## CsCl-type TiRu
DFT-LDA results
atomic volume: 13.8 Å3/atom
experiment: volume = 14.47 Å³/atom (diffraction)

## MoAu (Pm-3m)
DFT-LDA results
atomic volume: 15.9 Å3/atom

## AuAg2Sn (P-6m2)
PET-OMat-S (machine-learned potential) results
atomic volume: 20.0 Å3/atom

## hexagonal hafnium diboride, at 2.5 gigapascals
PET-MAD-S 1.6 (machine-learned potential) results
atomic volume: 9.6 Å3/atom
experiment: HfB2 (P6/mmm) at ambient pressure: volume = 9.90 Å³/atom (diffraction)

## marcasite-type ruthenium diarsenide, at 4 gigapascals
PET-OMat-S+D3(BJ) (machine-learned potential) results
atomic volume: 16.2 Å3/atom
experiment: RuAs2 (Pnnm) at ambient pressure: volume = 16.61 Å³/atom (diffraction)

## Mg4H3F5 (Imm2)
DFT (PBEsol) results
atomic volume: 10.7 Å3/atom

## perovskite potassium zinc fluoride (Pm-3m), at 6 gigapascals
DFT (PBEsol) results
atomic volume: 12.5 Å3/atom
experiment: KZnF3 (Pm-3m) at ambient pressure: volume = 13.29 Å³/atom (diffraction)

## antifluorite sodium oxide
DFT (PBE) results
atomic volume: 14.6 Å3/atom
experiment: volume = 14.25 Å³/atom (diffraction)

## WNb (Pm-3m)
DFT (PBEsol) results
atomic volume: 16.5 Å3/atom

## TiPdGe (F-43m)
PET-OMat-S+D3(BJ) (machine-learned potential) results
atomic volume: 17.0 Å3/atom
experiment: TiPdGe (P-62m): volume = 15.52 Å³/atom (293 K, diffraction)

## cubic boron nitride, (001) plane strained biaxially by -4.5%
DFT (PBE) results
atomic volume: 5.6 Å3/atom
experiment: unstrained BN (F-43m): volume = 5.91 Å³/atom (diffraction)

## Nb3CN2 (I4/mmm)
PET-OMat-S (machine-learned potential) results
atomic volume: 11.3 Å3/atom

## Nb2CSn MAX phase
r2SCAN meta-GGA results
atomic volume: 15.9 Å3/atom

## Nb3Ir (Pm-3n)
DFT (PBEsol) results
atomic volume: 16.7 Å3/atom
experiment: volume = 16.92 Å³/atom (diffraction)

## B1 rubidium chloride, at 2 gigapascals
PBE+D3(BJ) results
atomic volume: 33.1 Å3/atom
experiment: RbCl (Fm-3m) at ambient pressure: volume = 35.60 Å³/atom (diffraction)

## B2 ScRu (Pm-3m)
r2SCAN meta-GGA results
atomic volume: 16.3 Å3/atom
experiment: volume = 16.43 Å³/atom (diffraction)